Calculated properties

GGA-PBEsol predicts that Ga3AlAs3Bi (R3m) has a volume of 25 Å³/atom.

r²SCAN gives B3AlP3Sb (Cm) a volume of 15 Å³/atom.

HSE predicts that Mg3Y3Zn2Al (P-62m) has a volume of 23 Å³/atom.

BLYP predicts that LaNiAl3 (I4mm) has a volume of 20 Å³/atom.

r²SCAN gives TaAu5 (C2/m) (at 12 GPa) a volume of 17 Å³/atom.

Experimentally, unstrained Y2AlSi2 (Immm) has a volume of 20.17 Å³/atom (diffraction). r²SCAN predicts that Y2AlSi2 (Immm) (+0.5% biaxial strain in the (001) plane) has a volume of 21 Å³/atom.

HSE predicts that CsNaCd2As2 (P-3m1) has a volume of 29 Å³/atom.

PET-OMAD-S (machine-learned potential) gives CaAl2C2 (P-3m1) a volume of 13 Å³/atom.

GGA-PBEsol predicts that ordered In0.6Ga0.4As (R3m) has a volume of 26 Å³/atom.

r²SCAN gives In4P3N (Cm) a volume of 23 Å³/atom.

When Zn2SiO4 (R-3) is measured, the volume is 12.42 Å³/atom (diffraction). vdW-DF2 predicts that zinc silicate (Zn2SiO4) (Pbam) has a volume of 10 Å³/atom.

HSE predicts that Zn2Cd4SeTe5 (P3m1) has a volume of 32 Å³/atom.

r2SCAN+D3(BJ)-ATM gives RhAsSe (P2_13) a volume of 18 Å³/atom.

r2SCANh gives AlBP2 (R3m) (uniaxial [0001] strain of +2%) a volume of 16 Å³/atom.

In the lab, unstrained ZrSiO4 (I41/amd) shows a volume of 10.94 Å³/atom (diffraction). SevenNet-l3i5 (machine-learned potential) gives zircon-type ZrSiO4 ((110) plane strained biaxially by +3%) a volume of 12 Å³/atom.

GGA-PBEsol predicts that CuAl2PSe2 (I-4m2) has a volume of 21 Å³/atom.

vdW-DF-cx predicts that ordered CdSe0.2Te0.8 (Imm2) has a volume of 33 Å³/atom.

r2SCAN+D4 gives ordered In0.5Ga0.5S0.25Se0.75 (Pm) a volume of 26 Å³/atom.

MS1 gives TiNbAu (P4/nmm) (uniaxial [100] strain of +2.4%) a volume of 17 Å³/atom.

rev-vdW-DF2 gives Si4GeSn3 (Pmm2) (at 1 GPa) a volume of 26 Å³/atom.

r²SCAN predicts that Na2Ga2O2SSe (Pm) has a volume of 19 Å³/atom.

r²SCAN gives Y2ZrScP2 (Immm) a volume of 21 Å³/atom.

optPBE-vdW gives CuAgS2C2O6F6 (R3) a volume of 14 Å³/atom.

r²SCAN gives BaAg2HfSe3S (P1) a volume of 28 Å³/atom.